Computed values

HSE06 predicts that CoBa2Ge2O7 (space group #113) has a clamped-ion dielectric permittivity ε(∞) of 3.05, a refractive index of 1.75, a birefringence Δn of 0.004, a below-gap reflectance of 0.074 and an electronic contribution to the polarizability of 19.0 Å³ per formula unit.
r2SCAN predicts that BaZn2B2O6 (space group #2) has a clamped-ion dielectric permittivity ε(∞) of 2.93, an ionic dielectric constant ε_ion of 8.67, a refractive index of 1.71, a birefringence Δn of 0.106, a below-gap reflectance of 0.069 and an electronic contribution to the polarizability of 13.8 Å³ per formula unit.
HSE06 gives AlGeTe (space group #166) a clamped-ion dielectric permittivity ε(∞) of 8.71, a refractive index of 2.95, a birefringence Δn of 0.484, a below-gap reflectance of 0.244 and an electronic contribution to the polarizability of 14.5 Å³ per formula unit.
HSE06 predicts that SrIn2Se2S2 (space group Cccm) has a clamped-ion dielectric permittivity ε(∞) of 5.52, a refractive index of 2.35, a birefringence Δn of 0.360, a below-gap reflectance of 0.162 and an electronic contribution to the polarizability of 27.4 Å³ per formula unit.
r2SCAN and PBEsol predicts that RbGd2CuS4 (space group Cmcm) has a clamped-ion dielectric permittivity ε(∞) of 6.99, an ionic dielectric constant ε_ion of 7.74, a refractive index of 2.64, a birefringence Δn of 0.325, a below-gap reflectance of 0.204 and an electronic contribution to the polarizability of 30.5 Å³ per formula unit.
HSE06 predicts that Mo3WSe8 (space group #187) has a clamped-ion dielectric permittivity ε(∞) of 12.2, a refractive index of 3.50, a birefringence Δn of 1.375, a below-gap reflectance of 0.308 and an electronic contribution to the polarizability of 46.7 Å³ per formula unit.
HSE06 predicts that MgSeO4 (space group #63) has a clamped-ion dielectric permittivity ε(∞) of 2.74, a refractive index of 1.65, a birefringence Δn of 0.027, a below-gap reflectance of 0.061 and an electronic contribution to the polarizability of 6.35 Å³ per formula unit.
r2SCAN and r2SCAN+rVV10 gives o'-P2O5 (space group Pnma) a clamped-ion dielectric permittivity ε(∞) of 2.63, an ionic dielectric constant ε_ion of 3.01, a refractive index of 1.62, a birefringence Δn of 0.027, a below-gap reflectance of 0.056 and an electronic contribution to the polarizability of 6.67 Å³ per formula unit. In experiments on P2O5 (Pnma), the refractive index is 1.545 (orthorhombic, form of density 3.0 g/cm3). In experiments on P2O5 (orthorhombic (metastable), Fdd2), the size of the birefringence is 0.044.
HSE06 predicts that Al2Mg2Se3S2 (space group #164) has a clamped-ion dielectric permittivity ε(∞) of 5.06, a refractive index of 2.25, a birefringence Δn of 0.083, a below-gap reflectance of 0.148 and an electronic contribution to the polarizability of 27.1 Å³ per formula unit.
HSE06 gives cubic double perovskite NbAlSr2O6 a clamped-ion dielectric permittivity ε(∞) of 4.04, a refractive index of 2.01, a birefringence Δn of 0.000, a below-gap reflectance of 0.113 and an electronic contribution to the polarizability of 14.2 Å³ per formula unit.
HSE06 gives Sr3LiAs2H (space group #62) a clamped-ion dielectric permittivity ε(∞) of 6.77, a refractive index of 2.60, a birefringence Δn of 0.034, a below-gap reflectance of 0.198 and an electronic contribution to the polarizability of 26.7 Å³ per formula unit.
HSE06 gives defect chalcopyrite In2CdTe4 (space group #82) a clamped-ion dielectric permittivity ε(∞) of 8.04, a refractive index of 2.84, a birefringence Δn of 0.010, a below-gap reflectance of 0.229 and an electronic contribution to the polarizability of 41.3 Å³ per formula unit.
HSE06 predicts that YKSiS4 (space group #4) has a clamped-ion dielectric permittivity ε(∞) of 4.11, a refractive index of 2.03, a birefringence Δn of 0.247, a below-gap reflectance of 0.115 and an electronic contribution to the polarizability of 21.1 Å³ per formula unit.
r2SCAN predicts that PtNa2Se2 (space group #36) has a clamped-ion dielectric permittivity ε(∞) of 6.58, an ionic dielectric constant ε_ion of 5.37, a refractive index of 2.57, a birefringence Δn of 0.903, a below-gap reflectance of 0.193 and an electronic contribution to the polarizability of 17.5 Å³ per formula unit.
r2SCAN+U and HSE06 predicts that MnTiF6 (space group Fm-3m) (remark: has imaginary modes) has a clamped-ion dielectric permittivity ε(∞) of 2.23, a refractive index of 1.49, a birefringence Δn of 0.000, a below-gap reflectance of 0.039, an electronic contribution to the polarizability of 8.74 Å³ per formula unit and a largest ωLO among the polar modes of 713 1/cm.
r2SCAN gives Zn2CdMgS4 (space group #121) a clamped-ion dielectric permittivity ε(∞) of 4.97, an ionic dielectric constant ε_ion of 3.16, a refractive index of 2.23, a birefringence Δn of 0.005, a below-gap reflectance of 0.145 and an electronic contribution to the polarizability of 23.6 Å³ per formula unit.
r2SCAN gives SrB2S4 (space group R-3) a clamped-ion dielectric permittivity ε(∞) of 4.20, an ionic dielectric constant ε_ion of 4.68, a refractive index of 2.05, a birefringence Δn of 0.409, a below-gap reflectance of 0.118 and an electronic contribution to the polarizability of 19.5 Å³ per formula unit.
HSE06 gives perovskite WLaN3 a clamped-ion dielectric permittivity ε(∞) of 10.3, a refractive index of 3.20, a birefringence Δn of 0.404, a below-gap reflectance of 0.275 and an electronic contribution to the polarizability of 11.7 Å³ per formula unit.
r2SCAN gives novgorodovaite (Ca2(C2O4)Cl2·2H2O) a clamped-ion dielectric permittivity ε(∞) of 2.77, an ionic dielectric constant ε_ion of 3.53, a refractive index of 1.66, a birefringence Δn of 0.141, a below-gap reflectance of 0.062 and an electronic contribution to the polarizability of 16.7 Å³ per formula unit. In the lab, it shows a refractive index of 1.565 (at 589 nm, least principal value, optical mineralogy).
HSE06 gives Rb2UO2Cl4·2H2O (space group #2) a clamped-ion dielectric permittivity ε(∞) of 2.48, a refractive index of 1.58, a birefringence Δn of 0.072, a below-gap reflectance of 0.050 and an electronic contribution to the polarizability of 23.6 Å³ per formula unit.
HSE06 gives BaSnAs2O8 (space group #12) a clamped-ion dielectric permittivity ε(∞) of 2.94, a refractive index of 1.72, a birefringence Δn of 0.032, a below-gap reflectance of 0.069 and an electronic contribution to the polarizability of 17.1 Å³ per formula unit.
HSE06 gives B3 BeSe a clamped-ion dielectric permittivity ε(∞) of 5.57, a refractive index of 2.36, a birefringence Δn of 0.000, a below-gap reflectance of 0.164 and an electronic contribution to the polarizability of 4.96 Å³ per formula unit. In experiments on BeSe (F-43m), the electronic permittivity is 6.1.
HSE06 predicts that orthorhombic GaScSr2O5 has a clamped-ion dielectric permittivity ε(∞) of 3.46, a refractive index of 1.86, a birefringence Δn of 0.029, a below-gap reflectance of 0.090 and an electronic contribution to the polarizability of 13.7 Å³ per formula unit.
HSE06 predicts that SrZrP2O8 (space group #2) has a clamped-ion dielectric permittivity ε(∞) of 2.91, a refractive index of 1.71, a birefringence Δn of 0.042, a below-gap reflectance of 0.068 and an electronic contribution to the polarizability of 14.5 Å³ per formula unit.
r2SCAN predicts that VNbO5 (space group #62) (remark: has imaginary modes) has a clamped-ion dielectric permittivity ε(∞) of 4.83, a refractive index of 2.20, a birefringence Δn of 0.043, a below-gap reflectance of 0.140, an electronic contribution to the polarizability of 15.5 Å³ per formula unit and a largest ωLO among the polar modes of 1048 1/cm.
r2SCAN predicts that Pd2Y2O5 (space group #84) has a clamped-ion dielectric permittivity ε(∞) of 6.51, an ionic dielectric constant ε_ion of 10.9, a refractive index of 2.55, a birefringence Δn of 0.396, a below-gap reflectance of 0.191 and an electronic contribution to the polarizability of 17.3 Å³ per formula unit.
HSE06 gives GaFeTb3S7 (space group #173) a clamped-ion dielectric permittivity ε(∞) of 6.53, a refractive index of 2.55, a birefringence Δn of 0.044, a below-gap reflectance of 0.191 and an electronic contribution to the polarizability of 38.3 Å³ per formula unit.
r2SCAN+U and HSE06 predicts that Mn4Mg3O7 (space group #71) has a clamped-ion dielectric permittivity ε(∞) of 3.92, an ionic dielectric constant ε_ion of 11.8, a refractive index of 1.98, a birefringence Δn of 0.010, a below-gap reflectance of 0.108 and an electronic contribution to the polarizability of 17.0 Å³ per formula unit.
r2SCAN+rVV10 and PBEsol predicts that Ag3Gd2CsSe5 (space group #63) has a clamped-ion dielectric permittivity ε(∞) of 8.75, an ionic dielectric constant ε_ion of 5.91, a refractive index of 2.96, a birefringence Δn of 0.199, a below-gap reflectance of 0.245 and an electronic contribution to the polarizability of 49.8 Å³ per formula unit.
HSE06 gives RuPtSr2O6 (space group #12) a clamped-ion dielectric permittivity ε(∞) of 7.01, a refractive index of 2.65, a birefringence Δn of 0.678, a below-gap reflectance of 0.204 and an electronic contribution to the polarizability of 21.6 Å³ per formula unit.
r2SCAN and HSE06 gives LiGdP4O12 (space group C2/c) a clamped-ion dielectric permittivity ε(∞) of 2.56, an ionic dielectric constant ε_ion of 3.66, a refractive index of 1.60, a birefringence Δn of 0.016, a below-gap reflectance of 0.053 and an electronic contribution to the polarizability of 18.3 Å³ per formula unit.
PBEsol+U gives Cr3MgY4O12 (space group #2) a clamped-ion dielectric permittivity ε(∞) of 6.28, an ionic dielectric constant ε_ion of 14.8, a refractive index of 2.51, a birefringence Δn of 0.283, a below-gap reflectance of 0.185 and an electronic contribution to the polarizability of 33.0 Å³ per formula unit.